At the r2SCAN0 level, double perovskite Ca2AlNbO6 shows a static dielectric constant of 22. When Ca2AlNbO6 (P21/c) is measured, the static permittivity is 30 (dielectric resonator). At the BLYP level, B1 LiCl shows an electronic permittivity of 2.84. Experimentally, it has an electronic permittivity of 2.78. According to r2SCAN+rVV10, L12 Pd3Pb has a volume of 17 Å³ per atom. Experimentally, it has a volume of 16.16 Å³/atom (diffraction). At the vdW-DF-cx level, fluorite-type AuGa2 shows an isotropic shear modulus of 17.1 GPa, an isotropic Young's modulus of 48.0 GPa, an isotropic Poisson's ratio of 0.400, an elastic constant C11 of 94.4 GPa, an elastic constant C12 of 72.8 GPa and an elastic constant C13 of 72.8 GPa. According to MS2, rock-salt LaSb (Fm-3m) has a calculated band gap of 0.0 eV. As measured, it has a band gap of 0 eV (NaCl type, a metal, no gap). According to vdW-DF2, Nb3Ir (Pm-3n) has a lattice constant a of 5.274 Å. Experimentally, Nb3Ir (Pm-3n) has a = 5.14 Å (A15). At the revPBE level, K3B6O10Cl (R3m) shows a formation energy of -2.3 eV per atom. According to r2SCAN meta-GGA, Ca2Mg5Si8O22(OH)2 (C2/m) (based on the r²SCAN-rVV10 crystal structure) has an electronic permittivity of 2.64. At the HSE06 hybrid DFT level, A15 Nb3Ge shows a formation energy of -0.4 eV per atom. At the optB88-vdW level, TlAgSe2 (P-31m) shows a volume of 29 Å³ per atom. Experimentally, TlAgSe2 (P-31m) has a volume of 28.01 Å³/atom (diffraction). According to GGA-PBEsol, FeB-type TiB has a formation energy of -0.9 eV per atom. Measurements on it find a formation enthalpy of -160.2 kJ/mol (orthorhombic, 298 K). At the GGA-PBEsol level, K2CrO4 (Pnma) shows a highest phonon at Γ with LO-TO splitting of 977 cm⁻¹.